Calculated properties

- Na3S4Sb (space group P42/nmc): DFT (r2SCAN) density 2.33 g/cc, cohesive energy of the solid 3.00 eV/atom
- Li2CoRhS4 (space group C2/c): DFT (r2SCAN) mean atomic volume 15.0 Å³ per atom
- TlInTe2 (space group I-4m2): DFT-PBE E_f -0.31 eV/atom
- LaAg2O4 (space group I41/a): DFT (r2SCAN) O2 release energy 0.74 eV per molecule, first-stage gravimetric O2 release capacity 5.7 %
- H3Br3O2 (space group P1): optB86b-vdW E_f -0.50 eV/atom
- Br2S2 (space group Aea2): r2SCAN+D4 mean atomic volume 31.3 Å³ per atom [observed: volume 30.02 Å³/atom (diffraction)]
- CoFe2ReN4 (space group I-42m): DFT (r2SCAN) density 7.41 g/cc, decomposition energy ΔEd (compound minus competing phases) 74 meV per atom, cohesive energy of the solid 5.13 eV/atom, DOS at the Fermi level 0.25 per eV per atom
- Mn(IO3)F (space group Pnma): DFT (r2SCAN) net magnetization 0.00 μ_B/atom